When the (10-12) surface of CaCd2As2 in P-3m1 is calculated with r²SCAN, the surface energy γ is 0.65 J m⁻². When the Cu_i defect in Pd6B in C2/c is calculated with r²SCAN, the E_bind (single Cu interstitial) is -2.17 eV, the lattice volume expansion due to a single copper interstitial is 18.9 Å^3 and the ΔM_tot of the cell on adding one Cu atom is 0.00 Bohr magnetons. When Cu2MgGeSe4 in I-42m is calculated with an optimally tuned hybrid with spin-orbit coupling, the computed energy band gap is 1.28 eV. When a neutral W vacancy in double perovskite Ba2MgWO6 in Fm-3m (W-rich) is calculated with r²SCAN+U, the defect formation energy is 15.60 eV. When BiRhSb in P21/c is calculated with r²SCAN+rVV10, the formation energy from the elements is -0.38 eV/atom. We ran r²SCAN on Y3Si5 in Fdd2 and found that its formation energy from the elements is -0.72 eV/atom. When GdK3I6 in P21/c is calculated with r²SCAN+rVV10, the formation energy from the elements is -1.66 eV/atom. We ran r²SCAN on CaHf15Ti16Al16 in P-3m1 (remark: the magnetic order is undecided) and found that its largest local moment is 0.53 Bohr magnetons, its magnetization is 0.00 T, its modulus of the electron spin polarization P(E_F) is 0.00 % and its energy by which FM order is favored over the best competing order is -4 meV per magnetic atom. When the (110) surface of clinopyroxene MgGeO3 in C2/c is calculated with r²SCAN+rVV10, the valence band maximum below the vacuum level is 7.26 eV. We ran r²SCAN on the (131) surface of HfZr5N6 in C2/m (remark: on (131), O next to Zr, H to N and Zr) and found that its kinetic barrier to dissociation of surface-bound H2O with the r2SCAN meta-GGA is 0.15 eV and its DFT-r2SCAN transition-state energy for bond cleavage in H2O is -0.532 eV. We ran r²SCAN on SnGa4S4 in Pa-3 and found that its CB to CB+1 separation ΔE at the CBM k-point is 0.41 eV, its smallest separation ΔE_min to the next band for near-edge hole states is 0.00 eV, its m_h* along the lightest direction is 1.16 m_e, its effective hole mass m_h* along the direction of largest mass is 1.16 m_e, its energy separation between the VBM and the opposite-spin valence band edge is 0.00 eV and its VB1–VB2 splitting at the VBM is 0.00 eV. When the (100) surface plane of perovskite calcium titanate in Pnma is calculated with r²SCAN, the surface energy γ is 1.15 J m⁻². We ran r²SCAN+rVV10 on the (10-1) surface plane of PdTe7Se32 in P1 and found that its surface energy γ is 0.20 J m⁻². We ran r²SCAN+rVV10 on CuHfGe2 in P4/nmm and found that its ρ is 10.07 g/cm3, its ΔE vs. competing phases is -15 meV atom⁻¹, its cohesion energy is 5.18 eV/atom and its total density of states (TDOS) at E_F is 0.37 per eV per atom. When YTaO4 (C2/c) is measured, the optical gap is 5.0 eV (single crystal, absorption edge from Tauc plots of polarized transmittance). When YTaO4 (phase not stated) is measured, the density is 7.5 g/cm³ (Nb-activated phosphor). We ran HSE on M-yttrium tantalate in C2/c and found that its computed lowest direct bandgap is 5.92 eV, its ρ is 7.56 g/cm3 and its ΔE vs. competing phases is 6 meV atom⁻¹. We ran RPBE on the (001) surface plane of Ni2Co2GdB in Cmm2 and found that its adsorption energy of atomic nitrogen at the GGA-RPBE level is -0.52 eV. We ran r²SCAN on GaPdEr in Pnma and found that its modulus of rigidity is 28 GPa and its Young's modulus E is 78 GPa. We ran r²SCAN0 on rock-salt calcium oxide and found that its magnetic moment is 0.00 Bohr magnetons per atom. When the O_i defect in GeSi3 in P-4m2 is calculated with r²SCAN (remark: with the framework broken), the E_bind (single O interstitial) is 2.91 eV. We ran r²SCAN+rVV10 on Ga2GeTe in I-42d and found that its ρ is 5.39 g/cm3, its ΔE vs. competing phases is -15 meV atom⁻¹ and its cohesion energy is 3.38 eV/atom. When the neutral Vac_O defect in TiBi2O5 in Cmc21 is calculated with r²SCAN+rVV10, the ΔM_tot per vacancy is 0.00 Bohr magnetons. When Mg2CdTe3 in Cc is calculated with r²SCAN, the ρ is 4.40 g/cm3, the ΔE vs. competing phases is 2 meV atom⁻¹ and the cohesion energy is 2.78 eV/atom. When mullite-type Fe4Bi2O9 is calculated with r²SCAN+U, with faces that a learned potential relaxed and DFT didn't, the E_f (5 nm NP, from slabs relaxed by MLIP, not DFT) is -1.479 eV/atom. We ran HSE on MnZnMg6O8 in P4/mmm and found that its mean atomic volume is 9.6 Å³ per atom.